DFT results

| formula | symmetry | system | method | result | experiment |
|---|---|---|---|---|---|
| tetragonal WGeV | I4mm, No. 107 | - | SevenNet-l3i5 (machine-learned potential) | arithmetic mean of the Voigt and Reuss shear moduli 43.25 GPa; Young's modulus E in the Hill approximation 119.7 GPa; c11 258.0 GPa; c12 205.0 GPa; c13 148.7 GPa; c33 159.2 GPa | - |
| tetragonal intermetallic TiCuAl | I4mm, No. 107 | - | PET-OMat-S (machine-learned potential) | arithmetic mean of the Voigt and Reuss shear moduli 60.35 GPa; Young's modulus E in the Hill approximation 155.5 GPa; c11 168.0 GPa; c12 92.21 GPa; c13 105.4 GPa; c33 162.1 GPa | - |
| orthorhombic distrontium germanide | Pnma, No. 62 | - | PET-OMAD-S (machine-learned potential) | arithmetic mean of the Voigt and Reuss shear moduli 21.03 GPa; Young's modulus E in the Hill approximation 50.41 GPa; Voigt-Reuss-Hill Poisson ratio ν_VRH 0.199; polycrystalline longitudinal sound velocity 3.628 km s⁻¹; transverse elastic wave velocity in the polycrystal 2.225 km s⁻¹; θD from elastic constants 229.6 K | - |
| tetragonal intermetallic NbAl2Ir | P4/mmm, No. 123 | - | PET-MAD-S 1.6 (machine-learned potential) | arithmetic mean of the Voigt and Reuss shear moduli 55.42 GPa; Young's modulus E in the Hill approximation 150.9 GPa; c11 253.1 GPa; c12 169.5 GPa; c13 137.9 GPa; c33 246.1 GPa | - |
| sphalerite (zinc sulfide) | - | - | PET-OMAD-S (machine-learned potential) | arithmetic mean of the Voigt and Reuss shear moduli 33.45 GPa; Young's modulus E in the Hill approximation 87.49 GPa; c11 102.6 GPa; c12 62.39 GPa; c44 47.07 GPa; Voigt-Reuss-Hill Poisson ratio ν_VRH 0.308 | shear modulus 31.2 GPa (β), Young's modulus 74 GPa (polycrystal, standard CVD), C11 102.9 GPa (sphalerite, single crystal), C12 65 GPa (cubic, single crystal), C44 46.13 GPa (sphalerite, 298 K), Poisson's ratio 0.31 (cubic, polycrystal, 293 K) |
| rhombohedral AlBNP | R3m, No. 160 | applied [1-100]–[0001] shear of +4.5% | PBE+D3(BJ) | arithmetic mean of the Voigt and Reuss shear moduli 119.0 GPa; Young's modulus E in the Hill approximation 290.0 GPa; total energy per atom referenced to zero strain 5.847 meV per atom; shear stress 3.592 GPa; Voigt-Reuss-Hill Poisson ratio ν_VRH 0.218 | - |
| cubic lithium fluoride | Fm-3m, No. 225 | 10 GPa | GGA-PBEsol | arithmetic mean of the Voigt and Reuss shear moduli 73.82 GPa; Young's modulus E in the Hill approximation 182.4 GPa; c11 218.5 GPa; c12 62.83 GPa; c44 71.25 GPa | LiF (Fm-3m) at ambient pressure: shear modulus 45 GPa, Young's modulus 91 GPa, C12 43.3 GPa (single crystal, 298 K); LiF (NaCl type, Fm-3m) at ambient pressure: C11 113.97 GPa (single crystal, 298 K, adiabatic), C44 63.64 GPa (single crystal, 298 K, adiabatic) |
| tetragonal Al3PN2 | I-4m2, No. 119 | - | PET-OMAD-S (machine-learned potential) | arithmetic mean of the Voigt and Reuss shear moduli 68.17 GPa; Young's modulus E in the Hill approximation 176.6 GPa; c11 228.6 GPa; c12 83.26 GPa; c13 119.2 GPa; c33 193.3 GPa | - |
| RbScS2 | R-3m | - | GGA-PBEsol | arithmetic mean of the Voigt and Reuss shear moduli 32.43 GPa; Young's modulus E in the Hill approximation 80.54 GPa; c11 96.60 GPa; c12 27.49 GPa; c13 29.10 GPa | - |
| rocksalt silver bromide | - | 6 GPa | PET-OMAD-S (machine-learned potential) | arithmetic mean of the Voigt and Reuss shear moduli 9.04 GPa; Young's modulus E in the Hill approximation 26.11 GPa; c11 128.0 GPa; c12 54.34 GPa; c44 1.50 GPa; Voigt-Reuss-Hill Poisson ratio ν_VRH 0.445 | AgBr (Fm-3m) at ambient pressure: Young's modulus 25.3 GPa, C12 33 GPa (single crystal, 293 K, ultrasonic), C44 7.2 GPa (300 K); AgBr (rock salt, Fm-3m) at ambient pressure: C11 56.2 GPa (single crystal), Poisson's ratio 0.398 (298 K, Hill average of single-crystal constants, ultrasonic pulse); AgBr (rocksalt, Fm-3m) at ambient pressure: shear modulus 9 GPa |
| tetragonal zirconium titanium tantalum nitride (ZrTi2TaN4) | P4mm, No. 99 | - | MACE-MPA-0 (machine-learned potential) | arithmetic mean of the Voigt and Reuss shear moduli 110.9 GPa; Young's modulus E in the Hill approximation 291.8 GPa; c11 439.1 GPa; c12 249.2 GPa; c13 156.6 GPa; c33 393.9 GPa | - |
| trigonal hafnium molybdenum carbide (HfMoC) | P3m1, No. 156 | - | PET-MAD-S 1.6 (machine-learned potential) | arithmetic mean of the Voigt and Reuss shear moduli 69.74 GPa; Young's modulus E in the Hill approximation 188.4 GPa; c11 380.6 GPa; c12 101.9 GPa; c13 129.3 GPa; c33 419.3 GPa | - |